DFT results

1. Zn3P2S8 in P-4n2, on the r2SCAN structure: QSGW with the vertex calculated smallest direct gap 4.39 eV [measured: band gap = 3.12 eV (optical)]
2. barium zinc fluoride BaZnF4 in Cmc2_1, on the r2SCAN structure: AFQMC, under hydrostatic pressure (remark: in a supercell of 12 atoms, carried to the infinite crystal by the RPA) bulk modulus 59 GPa
3. FeOCl in Pmmn: LAK E_form -1.60 eV per atom [measured: formation enthalpy = -408.4 kJ/mol (rhombic, 298 K)]
4. WLi2O4-I: PET-MAD (a learned potential that was trained on r2SCAN), at its own relaxed structure and not DFT's E_form -2.43 eV per atom [measured: formation enthalpy = -1604 kJ/mol (trigonal)]
5. Ca4GdO(BO3)3 in Cm: vdW-DF2 bulk modulus 97 GPa
6. Ba3Er2P4S16 in Pbcn: DFT-LDA a 18.595 Å, lattice parameter b 10.020 Å, c 12.302 Å [measured: a = 19.078, b = 10.241, c = 12.568 Å (293 K, diffraction, on the paper's own axes)]
7. brucite MgO2H2, on the r2SCAN+rVV10 structure: RPA cohesive energy per atom 4.08 eV per atom [measured: cohesive energy = 2007 kJ/mol (standard enthalpy of atomization)]
8. tetragonal KO2 in I4/mmm: RPBE V/N 19.8 Å3/atom [measured: volume = 18.16 Å³/atom (diffraction)]
9. A-type Pr2O3 in P-3m1: revPBE E_form -3.08 eV per atom [measured: formation enthalpy = -1810 kJ/mol (powder, 298 K, solution calorimetry)]
10. silver tungsten oxide Ag2WO4 in Pnn2, on the HSE06 structure: DD-r2SCANH with spin-orbit coupling calculated electronic band gap 3.96 eV [measured: optical gap = 3.22 eV (at an unstated temperature, on a commercial sample)]
11. double perovskite EuBa2SbO6: r2SCAN+D4 net spin moment 0.60 μ_B/atom
12. carlinite (Tl2S): B3LYP calculated electronic band gap 1.72 eV [measured: band gap = 1.12 eV (anti-CdI2-type superstructure, optical absorption)]